DFT results

* o-MAX TiMo2AlC2: MACE-MPA-0 (machine-learned potential) elastic constant C44 126.6 GPa, Poisson's ratio (Hill average) 0.260, longitudinal speed of sound in a polycrystal 7.671 km/s, transverse speed of sound in a polycrystal 4.367 km/s, elastic Debye temperature 628.9 K
* Sc2CrNi9 (space group P4/mmm), uniaxial strain ε = +0.5% along [001]: DFT-PBEsol density of states within about 0.4 eV of the Fermi level 0.859 states/eV per atom, spin polarisation near the Fermi level 30.15 %, largest spin moment on one atom 1.158 μB, energy relative to the unstrained cell 0.117 meV/atom, uniaxial stress, positive in tension 0.852 GPa
* bcc Ar (space group Im-3m): HSEsol calculated smallest direct gap 10.14 eV; vs measured: Ar (Fm-3m): band gap 14.16 eV (limit of the j=3/2 exciton series)
* ordered PbCdS1.5Te0.5 (space group R3m): MS1 (remark: doubtful: it includes the strain energy of another functional's geometry) formation energy -0.41 eV per atom